First-principles data

TaC (tantalum carbide) (R3m) by MS2 (remark: doubtful: it includes the strain energy of another functional's geometry) => formation energy 0.37 eV per atom [experiment: TaC (Fm-3m): formation enthalpy = -0.759 eV/atom (298 K)]
C15 HfZn2 by PBE => density of states within about 0.2 eV of the Fermi level 1.145 states/eV per atom
SnSi6C7 (R3m), -1.5% uniaxial strain parallel to [0001] by PBEsol => lattice constant a 3.154 Å, lattice constant c 53.48 Å, density 4.014 g/cm³, mean distance to the nearest neighbour 1.879 Å, shortest distance from Si to its first shell of neighbours 1.826 Å, longest distance from Si to its first shell of neighbours 1.919 Å
SiTeO4 (Cmmm) by PBEsol => calculated band gap 0.18 eV
RuCo3 intermetallic (R-3m) by PBEsol => density of states within about 0.2 eV of the Fermi level 1.331 states/eV per atom, mean Fermi velocity 3.099 10⁵ m/s, spin polarisation near the Fermi level -35.83 %, largest spin moment on one atom 1.616 μB
ZrTiSe4 (zirconium titanium selenide) (P2/m), biaxial ε∥ = +1%, (100) plane by LDA => energy relative to the unstrained cell 1.855 meV/atom, mean in-plane stress, positive in tension 1.361 GPa
Ni3Cu3Al2 intermetallic (R-3m) by PET-OMat-S (machine-learned potential) => volume 11.8 Å³ per atom
Pb2AlTaO6 (lead aluminum tantalum oxide) (Fm-3m) by r2SCAN+rVV10 => mean electron effective mass 0.28 electron masses
BaTaO3 (barium tantalum oxide) (Pm-3m), biaxial ε∥ = +2%, (111) plane by rev-vdW-DF2 => density of states within about 0.2 eV of the Fermi level 0.242 states/eV per atom, energy relative to the unstrained cell 10.70 meV/atom, mean in-plane stress, positive in tension 6.098 GPa
Al4Se3S (P3m1) by PBE+D3(BJ) => volume 23.6 Å³ per atom
rutile IrO2, under biaxial strain of +1.5% in the (001) plane, other dimensions fixed by PBEsol => density of states within about 0.2 eV of the Fermi level 0.505 states/eV per atom, energy relative to the unstrained cell 8.281 meV/atom, mean in-plane stress, positive in tension 8.523 GPa
CdIn2HfO6 (cadmium indium hafnium oxide) (P-6m2) by PBE => density 7.107 g/cm³, mean distance to the nearest neighbour 2.091 Å, lattice constant a 3.565 Å, lattice constant c 13.09 Å, mean distance from the Cd site to its 5 nearest neighbours 2.244 Å
Zr3Ge3N8 (Imm2), +2% uniaxial strain along [001] by PBEsol => calculated band gap 0.65 eV
TaMoN2 (tantalum molybdenum nitride) (P-6m2) by PET-OMat-S (machine-learned potential) (remark: without LO-TO splitting) => highest zone-center phonon frequency 598 cm⁻¹
ZrSiC2 (P63mc) by PBEsol (remark: doubtful: it includes the strain energy of another functional's geometry) => formation energy 0.03 eV per atom
AgLiTa2O6 (R3), on the lattice of NaLiTa2O6 by HSE06@PBE => calculated band gap 4.18 eV
wurtzite ZnO, at p = 8 GPa by GW (G0W0@PBE) => calculated smallest direct gap 2.183 eV [experiment: ZnO (adamantine, P63mc) at ambient pressure: band gap = 3.3 eV (300 K)]
Hg5S3Se2 (R3m) by PBEsol => lattice constant a 4.229 Å, lattice constant c 51.91 Å, density 7.787 g/cm³, mean distance to the nearest neighbour 2.578 Å, shortest distance from Se to its first shell of neighbours 2.632 Å, longest distance from Se to its first shell of neighbours 2.661 Å
TaNb3C4 (tantalum niobium carbide) (Pmm2), biaxial ε∥ = +3.6%, (100) plane by PET-MAD-S 1.6 (machine-learned potential) => volume 12.2 Å³ per atom
HfSSe (P3m1) by PBE+D3(BJ) => lowest optical phonon at the zone centre (negative if imaginary) 108.5 cm⁻¹
HgGaSSe (P-6m2) by rVV10 (remark: without LO-TO splitting) => highest zone-center phonon frequency 252 cm⁻¹
ThRu2Ge2 (thorium ruthenium germanide) (I4/mmm) by r2SCAN => elastic constant C33 252.1 GPa, elastic constant C44 76.58 GPa, Poisson's ratio (Hill average) 0.294, longitudinal speed of sound in a polycrystal 5.025 km/s, transverse speed of sound in a polycrystal 2.713 km/s, elastic Debye temperature 342.6 K
In2Ga2AlAs5 (indium gallium aluminum arsenide) (Cm), +1.5% uniaxial strain parallel to [001] by r2SCAN => lattice constant a 21.45 Å, lattice constant b 4.107 Å, lattice constant c 5.921 Å, density 5.105 g/cm³, mean distance to the nearest neighbour 2.491 Å, shortest distance from In to its first shell of neighbours 2.610 Å
Y12Fe6Pb intermetallic (Im-3) by PBE => lattice constant a 9.774 Å
GaB2As3 (P3m1) by MACE-MPA-0 (machine-learned potential) => formation energy 0.06 eV per atom
ZrRuN2 (zirconium ruthenium nitride) (R-3m), at p = 10 GPa by r2SCAN => volume 10.3 Å³ per atom
Nb4BPTe2 (P-3m1), biaxial ε∥ = +0.75%, (0001) plane by PBE => strain normal to the (0001) plane -0.836 %
Sr2NiTeO6 (I4/m), +1% uniaxial strain parallel to [001] by PBE+U (remark: not the ground state) => net magnetic moment 0.20 μB per atom
2H-WTe2 by B3PW91 => calculated smallest direct gap 1.881 eV
GdFe4Al8 intermetallic (I4/mmm), under biaxial strain of -2.4% in the (001) plane, other dimensions fixed by r2SCAN => net magnetic moment 1.03 μB per atom
rock-salt RbCl (Fm-3m), at p = 0.5 GPa by r2SCAN (remark: without LO-TO splitting) => highest zone-center phonon frequency 127 cm⁻¹ [experiment: RbCl (Fm-3m): highest zone-centre phonon = 118 cm⁻¹ (film, far-infrared transmission)]
Ge3SiO8 (P2), biaxial ε∥ = -2.25%, (100) plane by rigid-ion Morse (force field) => energy relative to the unstrained cell 17.03 meV/atom, mean in-plane stress, positive in tension -13.79 GPa